{"formula": "trigonal Ge₂S₃Se", "sg": "#164", "xc": "r²SCAN+D3(BJ)", "remark": "without LO-TO splitting", "highest Γ-point phonon frequency [1/cm]": 381}
{"formula": "tetragonal AuF", "sg": "#141", "xc": "HSE06@PBE", "calculated E_g [eV]": 1.35}
{"formula": "tetragonal Li₂ZnBr₄", "sg": "#111", "xc": "PET-OMAD-S+D3(BJ) (machine-learned potential)", "volume [Å³ per atom]": 24.7, "measured": "Li2ZnBr4 (Pnma): volume = 24.79 Å³/atom (diffraction)"}
{"formula": "cubic Pd₂AgZn", "sg": "#225", "case": "at 4 GPa", "xc": "HSE06", "density of states within about 0.2 eV of the Fermi energy [states/eV per atom]": 0.126}
{"formula": "trigonal Ta₂ZrTiN₄", "sg": "#156", "xc": "PET-OMAD-S (machine-learned potential)", "K_0 [GPa]": 276}
{"formula": "rhombohedral In₃Ga₅P₂As₆", "sg": "#160", "case": "at 3 GPa", "xc": "MACE-MPA-0 (machine-learned potential)", "wavenumber of the lowest-lying optical phonon at the Brillouin zone centre (negative if imaginary) [1/cm]": 23.98}
{"formula": "trigonal WMo₅N₃", "sg": "#156", "xc": "optB88-vdW", "density of states within about 0.2 eV of the Fermi energy [states/eV per atom]": 0.564}
{"formula": "trigonal Cd₃HgBe₂Te₆", "sg": "#156", "xc": "r²SCAN+rVV10", "electron effective mass m* [m_e]": 0.11}